Calculated properties

GGA-PBEsol gives Dy4Cd (space group I4/mmm, tetragonal) a shear modulus of 24 GPa and a Young's modulus of 61 GPa.
r²SCAN predicts that CoNbO4 (space group I41md, tetragonal) has a shear modulus of 111 GPa and a Young's modulus of 288 GPa.
r²SCAN gives interstitial Si in AlRuO4 (space group P21/c, monoclinic) a volume that one added Si atom takes up of 13.3 Å³ and a change of the cell's net moment with one Si atom added of 0.00 μB.
the Bethe-Salpeter equation (on r²SCAN's bands, from HSE06's gap) gives Li2HfTeO6 (space group R3, rhombohedral) (gap: HSE06) a photon energy of the first bright exciton (counted from HSE06's gap) of 4.85 eV.
r²SCAN gives an isolated Ir solute atom in Sc15IrGe32 (space group Cm, monoclinic) (remark: with the Ir on Ge) a heat of solution of the dopant of 0.20 eV, a heat of solution of the dopant at saturation of 1.52 eV and a change of volume by one atom of the dopant of -0.1 Å³.
r²SCAN+rVV10 predicts that Pb31MnSe32 (space group Pm-3m, cubic) has a density of 8.15 g/cm³, an energy above competing phases of 9 meV/atom, a cohesive energy of 3.58 eV/atom and a states at Fermi level of 0.00 per eV per atom.
r²SCAN+rVV10 gives Nd3Sb2Se (space group Immm) an elongation of the equilibrium shape of 1, a flatness of the equilibrium shape of 1.002, a mean surface energy of the equilibrium shape of 0.70 J/m², a formation energy of a 5 nm particle of -1.495 eV per atom and a sphericity of the equilibrium shape of 0.81.
HSE gives BaPbBi4Nb4O18 (space group Amm2) a formation energy of -2.14 eV/atom.
In experiments on ZnSnSb2 (I-42d), the band gap is 0.4 eV. HSE predicts that chalcopyrite-type zinc tin antimonide has a calculated band gap of 0.58 eV.
r²SCAN predicts that GdAuZn2 (space group Cmcm, orthorhombic) has a volume of 19.1 Å³/atom.
DD-r²SCANH predicts that CaS3O10 (space group P21/c, monoclinic) has an excess of the least direct gap over the band gap by DD-r2SCANH of 0.00 eV.
r²SCAN+U+rVV10 predicts that Ba2VO4 (space group P21/c, monoclinic) has a calculated band gap of 1.01 eV.
r²SCANh predicts that TiV2O4 (space group Fd-3m, cubic) has a formation energy of -2.94 eV/atom.
HSE gives K2Ga4O7 (space group P-31m, trigonal) a calculated least direct gap of 4.93 eV.
r²SCAN gives the (10-14) surface of Pd3Ag4 (space group R-3m) a surface energy of 1.23 J/m2.
r²SCAN predicts that the (111) surface of MnFe2Co3 (space group P4/mmm) has a surface energy of 2.89 J/m2.
r²SCAN gives AcIr2Zn4 (space group P42/mnm, tetragonal) a bulk modulus of 116 GPa.
band alignment in G0W0 (on r²SCAN's bands) gives the (10-10) surface of Ga4SiC4 (space group P63mc) (remark: a learned potential puts a cut that couldn't be used 1.02 J/m² lower) an ionisation energy by G0W0 at the most stable face of 4.97 eV and an electron affinity by G0W0 of 3.33 eV.
r²SCAN gives a (11-20)-oriented Hf5Sn3B surface (space group P63/mcm, hexagonal) a work function of 4.41 eV.
r²SCAN, for its lowest face gives GdCuAl (space group P-62m, hexagonal) a surface energy of 1.29 J/m² and a work function of 3.66 eV.
HSE predicts that PbTiO4 (space group P2/c, monoclinic) has a formation energy of -1.96 eV/atom.
r²SCAN+rVV10 gives PbLa2Br2 (space group P-3m1, trigonal) a bulk modulus of 26 GPa.
r²SCAN predicts that a (001)-oriented Sr3Pt2Ga surface (space group Pnma, orthorhombic) has a work function of 2.89 eV.
r²SCAN predicts that Mg4Ag5In (space group P4/mmm, tetragonal) has a volume of 18.4 Å³/atom.